Calculated properties

ordered ZnSiP₁.₅Sb₀.₅ (C2); PBEsol (remark: without LO-TO splitting); ω_max(Γ) 470 cm-1
Ba₃As₂P₄N₈O₆ (P-1), +1.2% uniaxial deformation along [001]; r²SCAN+SOC; mean atomic volume 13.8 Å³/atom
YScV2O8 (I-4), +1.5% biaxial strain in the (001) plane, other dimensions held; PBEsol; static k value 26.5
Hf3SeS (Cmcm); PET-OMat-S (machine-learned potential); Voigt–Reuss–Hill shear modulus 26.64 GPa; aggregate Young's modulus Y (VRH) 65.23 GPa; isotropic Poisson ratio (VRH) 0.224; polycrystalline P-wave velocity 2.755 km s⁻¹; polycrystalline shear wave velocity 1.642 km s⁻¹; Debye temperature from elastic constants 193.9 K
Ge₄As₃PSe₄ (P1); r²SCAN+D3(BJ); ρ 4.860 g/cm³; ⟨d_NN⟩ 2.387 angstrom; a-axis lattice constant 6.071 angstrom; unit-cell edge length b 7.609 angstrom; unit-cell edge length c 7.736 angstrom; mean interatomic distance between arsenic and its 3 nearest neighbouring atoms 2.461 angstrom
FeNbHf (Imma); HISS; average DOS within approximately ±0.2 eV of the Fermi level 0.526 states/eV per atom
AlMn₃Cr₂ (P4/mmm); r2SCAN; mean atomic volume 11.2 Å³/atom
AgIrLa₂ (P2₁/m); BEEF-vdW; mean atomic volume 27.7 Å³/atom
BeAl2Te3Se (P1), +3% uniaxial strain along [100], other dimensions held; r2SCAN; ⟨d_NN⟩ 2.430 angstrom; smallest first-neighbour distance of tellurium 2.494 angstrom; longest Te bond length in the first coordination shell 2.663 angstrom
Ba₄SbTe₂I (I4/mmm); TPSS (remark: doubtful: it includes the strain energy of another functional's geometry); E_f -1.71 eV per atom
GaAlTe₃ (Cc), +2% (100) biaxial strain; LDA; softest optical mode frequency at q = 0 (negative if unstable) 29.09 cm-1
Si2Te3 (R-3m); PBEsol+SOC; average DOS within approximately ±0.2 eV of the Fermi level 0.468 states/eV per atom
2H-MoTe2 (P63/mmc), -1.5% uniaxial strain along [1-100]; HSE06; calculated minimum direct band gap 1.460 eV [measured: MoTe2 (P63/mmc): smallest direct gap = 1.06 eV (roughly, as the A exciton's energy, at an unstated temperature, by spectroscopic ellipsometry, on exfoliated multilayer flakes)]
Y₃Sc₅N₈ (R-3m); HSE06; calculated band gap E_g 0.90 eV
MgGeO3 (R32); LDA; E_f -2.46 eV per atom [measured: MgGeO3 (phase not stated): formation enthalpy = -1208.3 kJ/mol (298 K)]
Zn₂Ti (P-62m); SCAN+rVV10; mean atomic volume 14.5 Å³/atom [measured: Zn2Ti (P63/mmc): volume = 15.19 Å³/atom (diffraction)]
Sr₃Ba₃P₃ICl₂ (Cm), -3.6% (001) biaxial strain; PBEsol; softest optical mode frequency at q = 0 (negative if unstable) 58.62 cm-1
In₂VTi₃ (P4/mmm), at p = 10 GPa; SOGGA11; mean atomic volume 17.3 Å³/atom
LiZrRuBi (F-43m); LDA; mean atomic volume 16.7 Å³/atom
V₂BiScO₈ (I-4m2); mBJ; hole conductivity effective mass (directional harmonic mean) 1.290 m_0
ordered In₀.₆Al₀.₄P₀.₈Sb₀.₂ (Imm2), -1.6% uniaxial deformation along [100]; HSE06 (remark: without LO-TO splitting); ω_max(Γ) 423 cm-1
Ti2RuSi2 (Immm), -0.8% biaxial strain in the (001) plane; r2SCAN; softest optical mode frequency at q = 0 (negative if unstable) 151.5 cm-1
GaZn₂Ti (P4/mmm); PBEsol; elastic modulus C13 72.78 GPa; elastic modulus C33 200.1 GPa; elastic modulus C44 85.21 GPa; Drude plasma energy ħω_p averaged over directions 4.636 eV; free-carrier plasma energy in the ab plane 4.827 eV; c-axis Drude plasma frequency 4.229 eV
B3AlP3As (Amm2); r²SCAN+SOC; E_f -0.16 eV per atom